DFT results

| Compound | Space group | System | Functional | Remark | Result | expt. |
|---|---|---|---|---|---|---|
| MnZn7O8 | P3m1 | - | DFT-r2SCAN | - | largest single-site spin moment (m_max) 4.460 Bohr magnetons | - |
| In2GaAlN4 | P3m1 | P3m1 chemical order, 30% hetero-pairs | DFT-PBE | - | E_rel (reference: P3m1 ordering, 40% unlike pairs) 1.900 meV/atom | - |
| Pt3Cu2Hg3 | P4mm | (001) plane strained biaxially by -1% | DFT-PBEsol | - | density of states within about 0.2 eV of the Fermi energy 0.378 states/eV per atom; strain energy 1.415 meV/atom; mean biaxial stress (tension positive) -1.142 GPa | - |
| MgZn5O6 | Cm | +1.6% (001) biaxial strain, out-of-plane dimension fixed | HSE06@PBE | - | calculated E_g 2.70 eV | - |
| W5MoN6 | Imm2 | +4.5% (001) biaxial strain, out-of-plane dimension fixed | DFT-PBEsol | - | density of states within about 0.4 eV of the Fermi energy 0.432 states/eV per atom; strain energy 95.11 meV/atom; mean biaxial stress (tension positive) 29.71 GPa | - |
| Cs2KYCl6 | Fm-3m | - | DFT (LDA) | - | electron effective mass m* 0.40 m_0 | - |
| SmRe3FeGe2 | Pnnm | - | DFT-PBE | - | volume 16.8 Å^3/atom | - |
| BiSbTe3 | - | two-dimensional (2D) nanosheet | DFT-PBE | - | E_vac − E_CBM 4.43 eV | - |
| hexagonal zirconium monophosphide | P6_3/mmc | - | MACE-MPA-0 (machine-learned potential) | - | lowest ω_opt(Γ) (< 0 if imaginary) 95.14 cm⁻¹ | - |
| PtNiCu2Al4 | Pmmm | +1% biaxial strain in the (001) plane | MACE-MPA-0 (machine-learned potential) | doubtful: it relaxed to a cell whose proportions differ from the given one's by over 8% | strain energy 1.089 meV/atom; mean biaxial stress (tension positive) 1.340 GPa | - |
| InGe2TaTe8 | Cm | - | PBE+D3(BJ) | - | ΔE_f -0.13 eV per atom | - |
| CsBa2PI2 | P-6m2 | +2.25% shear strain between [0001] and [11-20] | optB86b-vdW | - | direction-averaged hole mass m_h (harmonic mean) 2.207 m_0 | - |
| NaVS3 | R3c | - | SevenNet-0+D3(BJ) (machine-learned potential) | - | C11 79.61 GPa; C12 68.19 GPa; C13 41.64 GPa; C33 60.66 GPa; C44 -9.05 GPa | - |
| NaCrO2 (sodium chromite) | C2/m | - | DFT-PBEsol | - | calculated E_g 1.44 eV | - |
| L12 trinickel silicide | - | (001) plane strained biaxially by +1% | DFT-PBEsol | doubtful | density of states within about 0.2 eV of the Fermi energy 0.454 states/eV per atom | - |
| 1T'-molybdenum ditelluride | - | (001) plane strained biaxially by +3% | r²SCAN+rVV10 | - | volume 26.5 Å^3/atom | unstrained MoTe2 (P63/mmc): volume = 24.96 Å³/atom (diffraction) |